First-principles data

compound & symmetry & functional & remark & ΔH$_{f}$ [eV atom⁻¹] & measured \\
\hline
KPrS$_{2}$ & R$\bar{3}$m & MACE-MPA-0 (machine-learned potential) & - & -1.85 & - \\
LaGa & Pm$\bar{3}$m & RPA@r2SCAN & - & -0.57 & - \\
LaIrC$_{2}$ & P4$_{1}$ & PET-OMat-S (machine-learned potential) & - & -0.34 & - \\
Mo$_{3}$V$_{2}$ & P4/mmm & DFT (PBEsol) & - & -0.12 & - \\
Hf$_{2}$Zr$_{2}$TiO$_{10}$ & R3m & MS1 & doubtful: it includes the strain energy of another functional's geometry & -3.44 & - \\
WNi$_{2}$ & C2/m & SCAN+rVV10 & doubtful: it includes the strain energy of another functional's geometry & 0.06 & - \\
WSn$_{2}$S$_{4}$Se$_{2}$ & P$\bar{6}$m2 & r2SCAN+D3(BJ) & - & -0.33 & - \\
Lu$_{2}$SbO$_{2}$ & I4/mmm & HSE06 hybrid DFT & doubtful: it includes the strain energy of another functional's geometry & -2.79 & - \\
Ba$_{3}$Co$_{2}$O$_{6}$ & I4/mmm & DFT (PBEsol) & - & -1.95 & - \\
Si$_{2}$H$_{4}$O$_{2}$SSe & Pc & mBEEF & doubtful: it includes the strain energy of another functional's geometry & -0.51 & - \\
PbGe$_{3}$Te$_{4}$ & Pm & r2SCAN-L & - & -0.15 & - \\
Si$_{2}$PN$_{3}$ & P2$_{1}$ & DFT-LDA & doubtful: it includes the strain energy of another functional's geometry & -0.68 & - \\
InGaAlAs$_{3}$ & P3m1 & WC & doubtful: it includes the strain energy of another functional's geometry & -0.31 & - \\
TaMn$_{2}$B$_{4}$ & Immm & RPA@PBEsol & doubtful: it includes the strain energy of another functional's geometry & -0.57 & - \\
SrPb2Hf3O9 & Cmmm & BEEF-vdW & - & -2.90 & - \\
LaZrAgN & Cmcm & r2SCAN meta-GGA & - & -1.07 & - \\
Hf$_{4}$ZnGaN$_{2}$ & P$\bar{6}$m2 & mBEEF & - & -1.10 & - \\
Sc$_{5}$Ga$_{3}$ & P6$_{3}$/mcm & PET-OMAD-S (machine-learned potential) & - & -0.55 & formation enthalpy = -475.2 kJ/mol (powder, 298 K, direct synthesis calorimetry) \\
PbCdSn2Se4 & Cccm & PET-MAD-S 1.6 (machine-learned potential) & - & -0.52 & - \\
Y$_{3}$MnAl$_{3}$Pb$_{2}$ & P$\bar{6}$2m & optPBE-vdW & - & -0.41 & - \\
Ba$_{2}$CoCuN & P4/mmm & MACE-MPA-0 (machine-learned potential) & - & -0.19 & - \\
Pt$_{8}$Sn & I4/mmm & r2SCAN meta-GGA & - & -0.17 & - \\
Ir3Ge4 & R-3m & optPBE-vdW & - & -0.19 & - \\
Pb$_{2}$GeCl$_{6}$ & R$\bar{3}$m & HSE06 hybrid DFT & doubtful: it includes the strain energy of another functional's geometry & -0.99 & - \\
In$_{3}$Al$_{3}$P$_{4}$As$_{2}$ & P3m1 & SCAN & doubtful: it includes the strain energy of another functional's geometry & -0.49 & - \\
KBrI$_{6}$ & C2/m & DFT-LDA & doubtful: it includes the strain energy of another functional's geometry & -0.80 & - \\
TiWCo$_{6}$ & Fm$\bar{3}$m & r2SCAN meta-GGA & - & -0.01 & - \\
InGeP & P3m1 & DFT (PBEsol) & - & -0.01 & - \\
Mn$_{2}$CuSnS$_{4}$ & I$\bar{4}$2m & DFT (PBEsol) & - & -0.40 & - \\
Ru4IrNi & P3m1 & r2SCAN meta-GGA & - & 0.05 & - \\
TaCo$_{4}$Ga$_{3}$ & I4/mmm & DFT (PBEsol) & - & -0.37 & - \\
C$_{6}$H$_{2}$B$_{2}$Cl$_{2}$O$_{4}$ & P$\bar{1}$ & r2SCAN+D3(BJ) & - & -0.86 & - \\